DFT results

CrN₃Sr₂ (No. 2), under 12 GPa by PBEsol => V/N 13.8 Å³ per atom [experiment: CrN3Sr2 (P-1) at ambient pressure: volume 15.60 Å³/atom (173 K, diffraction)]
PbSrTi2O6 (P4/mmm), at 5 GPa by r2SCAN (remark: doubtful) => CBM effective mass 0.65 m_0
Nb7Co6 (R-3m), -0.5% uniaxial strain along [0001] by PBE => mean density of states in a window of roughly ±0.4 eV centred on EF 1.046 states/eV per atom
Al₂Ga (No. 164) by PBEsol => lowest q = 0 optical phonon frequency ν_opt (minus sign if imaginary) 70.36 cm-1
ordered InSe₀.₅S₀.₅ (No. 160) by LDA => lowest q = 0 optical phonon frequency ν_opt (minus sign if imaginary) 42.82 cm-1
CaMnBi2 (P4/nmm), +1.2% biaxial strain in the (100) plane by PBEsol => lattice constant c 10.66 Å, mass density 8.072 g/cm³, average nearest-neighbor distance 3.008 Å, min. Ca–1NN distance 3.328 Å, first-shell Ca bond distance (max.) 3.576 Å, ε⊥ (normal to the (100) plane) -1.071 % [experiment: unstrained CaMnBi2 (P4/nmm): a = 4.498, c = 11.069 Å (295 K, neutron powder diffraction)]
tetragonal scheelite bismuth vanadium tetraoxide by PBE+U => maximum local spin moment 0.000 Bohr magnetons
AlCoCu (No. 74), under 12 GPa by PBEsol => V/N 11.4 Å³ per atom
Al₂CoPt (No. 123) by SevenNet-0 (machine-learned potential) => elastic stiffness constant C44 61.25 GPa, ν_VRH 0.401
AlAs₂In₂P (No. 156) by PET-OMAD-S (machine-learned potential) => V/N 25.5 Å³ per atom
AsIn₆Sb₅ (No. 8) by MACE-MPA-0 (machine-learned potential) => Voigt–Reuss–Hill shear modulus 17.34 GPa, Hill Young's modulus EH 45.69 GPa, ν_VRH 0.318, hardness (Vickers, empirical estimate) 2.618 GPa, longitudinal sound speed in the polycrystalline material 3.457 km s⁻¹, transverse sound velocity vt of the polycrystalline aggregate 1.788 km s⁻¹
Ta₂O₅ (ditantalum pentoxide) (No. 65), (100) in-plane biaxial strain of -1% by HSE06@PBE => computed smallest direct gap 4.600 eV [experiment: unstrained Ta2O5 (Amm2): band gap 4.0 eV (powder, diffuse reflectance)]
Al₂Mo₃Nb₃ (No. 155) by PBEsol => V/N 15.9 Å³ per atom
fluorite-type CoSi2 (Fm-3m) by PBEsol => lattice constant a 5.312 Å, mass density 5.100 g/cm³, average nearest-neighbor distance 2.300 Å [experiment: a = 5.365 Å (cubic), density 4.9 g/cm³ (300 K)]
Ag₂AlGaO₄ (No. 164) by SevenNet-l3i5 (machine-learned potential) => bulk modulus B 145 GPa
CuF₆Pb (No. 2), +2.25% shear, axes [001] and [100] by r2SCAN => maximum local spin moment 0.846 Bohr magnetons
ordered In₀.₂₅Al₀.₇₅As (No. 8), [001] axis strained uniaxially by -1% by PBEsol => computed E_gap 1.23 eV
AuCu₂I₃ (No. 156) by PET-OMAD-S (machine-learned potential) (remark: without LO-TO splitting) => highest optical phonon frequency at Γ 162 cm-1
BiCl3, sheet, -1.6% uniaxial strain in its plane, at right angles to a shortest lattice vector by PBE => CBM effective mass 0.79 m_0
NbO₅Ta (No. 1), 33% unlike-species pairs, P1 ordering by PBE => formation energy per atom -2.75 eV per atom
AsClMn₂ (No. 99), under biaxial strain of +2.4% in the (001) plane, other dimensions fixed by LDA => maximum local spin moment 3.385 Bohr magnetons
Fe₂Ge₄O₁₄Pb₃ (No. 150) by r2SCAN => maximum local spin moment 3.970 Bohr magnetons
EuPbSeTe (No. 160), (0001) in-plane biaxial strain of +0.75% by PBEsol => maximum local spin moment 6.614 Bohr magnetons, E_strained − E_unstrained 0.524 meV per atom, ⟨σ∥⟩ (tension positive) 0.425 GPa
La₅Pb₃ (No. 193), (0001) in-plane biaxial strain of -1.2% by PET-MAD-S 1.6 (machine-learned potential) => E_strained − E_unstrained 2.312 meV per atom, ⟨σ∥⟩ (tension positive) -0.906 GPa